First-principles data

Calculations on Au5InF8 (gold indium fluoride) [I-4] (on the lattice of Ag5InF8) with r2SCAN meta-GGA (remark: without LO-TO splitting) yield a highest zone-center phonon of 509 cm⁻¹.

With PBEsol+D3(BJ), we obtain for CsGeO6I [P312] (on the lattice of RbGeO6I) (remark: without LO-TO splitting) a highest zone-center phonon of 710 cm⁻¹.

Calculations on ScIn2AlN4 (scandium indium aluminum nitride) [Amm2] (at 4 GPa) with r2SCAN meta-GGA (remark: without LO-TO splitting) yield a highest zone-center phonon of 675 cm⁻¹.

Calculations on L12 TaCo3 [Pm-3m] with HSE06 hybrid DFT (remark: without LO-TO splitting) yield a highest zone-center phonon of 308 cm⁻¹.

Calculations on AlNbO4 (aluminum niobium oxide) [Pnc2] (+0.8% uniaxial strain along [100]) with HSE06 hybrid DFT (remark: without LO-TO splitting) yield a highest zone-center phonon of 895 cm⁻¹.

With HSE06 hybrid DFT, we obtain for ZrTiTa4Mo6 intermetallic [C2/m] (at 7.5 GPa) (remark: without LO-TO splitting) a highest zone-center phonon of 265 cm⁻¹.

With DFT (PBEsol), we obtain for LiNi2P2 (lithium nickel phosphide) [I4/mmm] (+3% biaxial strain in the (001) plane) (remark: without LO-TO splitting) a highest zone-center phonon of 472 cm⁻¹.

Calculations on A15 Nb3Au (-1.5% biaxial strain in the (111) plane) with HSE06 hybrid DFT (remark: without LO-TO splitting) yield a highest zone-center phonon of 221 cm⁻¹.

Calculations on NaScCdCl6 [P3] with r2SCAN meta-GGA (remark: without LO-TO splitting) yield a highest zone-center phonon of 300 cm⁻¹.

With DFT (PBEsol), we obtain for SbSO [I4/mmm] (remark: without LO-TO splitting) a highest zone-center phonon of 509 cm⁻¹.

With r2SCAN meta-GGA, we obtain for Zr2CoSi2 (zirconium cobalt silicide) [Immm] (remark: without LO-TO splitting) a highest zone-center phonon of 416 cm⁻¹.

With PET-OMAD-S (machine-learned potential), we obtain for Mg2SnPbPAs3 [P1] (remark: without LO-TO splitting) a highest zone-center phonon of 335 cm⁻¹.

Calculations on 2H-TaS2 (+3% biaxial strain in the (0001) plane) with rev-vdW-DF2 (remark: without LO-TO splitting) yield a highest zone-center phonon of 392 cm⁻¹. As measured, unstrained TaS2 (2H, P63/mmc) has a highest zone-centre phonon of 400 cm⁻¹ (Raman spectroscopy).

Calculations on Ba3MgO (barium magnesium oxide) [Pm-3m] (+2% biaxial strain in the (001) plane, other dimensions held) with r2SCAN meta-GGA (remark: without LO-TO splitting) yield a highest zone-center phonon of 141 cm⁻¹.

With HSE06 hybrid DFT, we obtain for WRu3Al2 [P4/mmm] (+1% biaxial strain in the (100) plane) (remark: without LO-TO splitting) a highest zone-center phonon of 380 cm⁻¹.

Calculations on MgLu3Y2 [P4/mmm] (on the lattice of MgLa3Y2) with SevenNet-l3i5 (machine-learned potential) (remark: without LO-TO splitting) yield a highest zone-center phonon of 131 cm⁻¹.

Calculations on Sc3Te2Se [P-3m1] (-3% uniaxial strain along [0001]) with MACE-MPA-0 (machine-learned potential) (remark: without LO-TO splitting) yield a highest zone-center phonon of 199 cm⁻¹.

With DFT (PBEsol), we obtain for 15R-ZnS [R3m] (+3.6% uniaxial strain along [11-20]) (remark: without LO-TO splitting) a highest zone-center phonon of 334 cm⁻¹. In experiments on unstrained ZnS (F-43m), the highest zone-centre phonon is 277.5 cm⁻¹ (16 K, Raman scattering).

With HSE06 hybrid DFT, we obtain for Co2Zn2Ge (cobalt zinc germanide) [P-3m1] (-0.8% uniaxial strain along [11-20]) (remark: without LO-TO splitting) a highest zone-center phonon of 296 cm⁻¹.

Calculations on Mg2ZrN2 (magnesium zirconium nitride) [P-3m1] (-3% uniaxial strain along [0001]) with r2SCAN meta-GGA (remark: without LO-TO splitting) yield a highest zone-center phonon of 496 cm⁻¹.

With PET-OMAD-S (machine-learned potential), we obtain for Pd4Se (palladium selenide) [P-42_1c] (+1.2% uniaxial strain along [001]) (remark: without LO-TO splitting) a highest zone-center phonon of 232 cm⁻¹.

With r2SCAN meta-GGA, we obtain for Mg2Al2O5 [Ima2] (remark: without LO-TO splitting) a highest zone-center phonon of 845 cm⁻¹.

Calculations on TiMnIrSn intermetallic [F-43m] with r2SCAN meta-GGA (remark: without LO-TO splitting) yield a highest zone-center phonon of 246 cm⁻¹.

Calculations on PdF4 (palladium fluoride) [Fdd2] with r2SCAN meta-GGA (remark: without LO-TO splitting) yield a highest zone-center phonon of 669 cm⁻¹.

Calculations on CaBi2O6 (calcium bismuth oxide) [P-31m] (-0.5% biaxial strain in the (0001) plane) with HSE06 hybrid DFT (remark: without LO-TO splitting) yield a highest zone-center phonon of 603 cm⁻¹.

With r2SCAN meta-GGA, we obtain for TaRu3Co2 intermetallic [P-6m2] (remark: without LO-TO splitting) a highest zone-center phonon of 263 cm⁻¹.

With DFT (PBEsol), we obtain for La5YAu4Hg2 intermetallic [I4mm] (remark: without LO-TO splitting) a highest zone-center phonon of 130 cm⁻¹.

Calculations on Cr3N2 (chromium nitride) [R-3m] (-1.6% uniaxial strain along [1-100]) with MACE-MPA-0 (machine-learned potential) (remark: without LO-TO splitting) yield a highest zone-center phonon of 467 cm⁻¹.

Calculations on tetragonal scheelite LuNbO4 with DFT (PBEsol) (remark: without LO-TO splitting) yield a highest zone-center phonon of 782 cm⁻¹.

Calculations on Pb4CdSe2Te3 [R3m] with DFT (PBEsol) (remark: without LO-TO splitting) yield a highest zone-center phonon of 137 cm⁻¹.

With r2SCAN meta-GGA, we obtain for Co2Si (cobalt silicide) [Fm-3m] (+2% biaxial strain in the (001) plane, other dimensions held) (remark: without LO-TO splitting) a highest zone-center phonon of 405 cm⁻¹.

Calculations on NaCrTiS4 (sodium chromium titanium sulfide) [Cm] (at 2.5 GPa) with MACE-MPA-0 (machine-learned potential) (remark: without LO-TO splitting) yield a highest zone-center phonon of 362 cm⁻¹.